DFT results

Zr2Hf4C3N3 [Cm, No. 8], neutral V_N center (site 3 of 3), pure-element reservoirs, 24-atom supercell by PBE → formation energy E_f 2.94 eV
ZrNCl [R-3m, No. 166], two-dimensional (2D) nanosheet, 2 ML by vdW-DF-cx → VBM depth below vacuum 6.64 eV
ZnHgCd2S2Se2 [Aem2, No. 39] by PET-OMAD-S (machine-learned potential) → polycrystalline transverse sound velocity 1.739 km s⁻¹, Θ_D (elastic) 199.4 K
NiHf6Sb2 [P31m, No. 157], neutral V_Hf center (14-fold site), calculated in a cell of 27 atoms by PBE → maximum atomic displacement in the host lattice 0.164 angstrom
A15 GaV3 by BLYP (remark: doubtful) → electronic density of states near the Fermi level (within about 0.4 eV) 1.493 states/eV per atom, spin polarization P close to the Fermi level -2.47 %
rock-salt NbC [Fm-3m, No. 225] by PBEsol → volume 11.0 Å³ per atom [expt.: volume 11.16 Å³/atom (diffraction)]
SnCdTe2 [R-3m], (11-20) surface, 6.5 Å film by LDA → vacuum work function 4.79 eV
GeSi3 [P-4m2], In substituting for Ge, 1 in 8 by PBEsol → lattice parameter along the a axis 3.901 angstrom, cell length c 5.528 angstrom, doped-site bond distance d_avg, averaged over the 4 nearest neighbours 2.523 angstrom, volume change per atom 1.314 %
layered LiCoO2 [R-3m], neutral Li interstitial, 28-atom cell, from the pure elements by vdW-DF-C09 (remark: doubtful: it includes the strain energy of another functional's geometry) → formation energy E_f 1.34 eV
hexagonal ZnSe, (10-10) surface, 3.4 Å thick by WC → calculated E_g^dir 2.518 eV [expt.: bulk ZnSe (wurtzite, P63mc): band gap 2.8 eV]
Hf2CN [P-3m1, No. 164], neutral V_N center, pure-element reservoirs, 36-atom supercell by PBEsol → formation energy E_f 2.56 eV
ZrV2 [I41/amd], under +2.4% of biaxial strain in the (001) plane by PBEsol → lattice parameter along the a axis 5.253 angstrom, cell length c 7.008 angstrom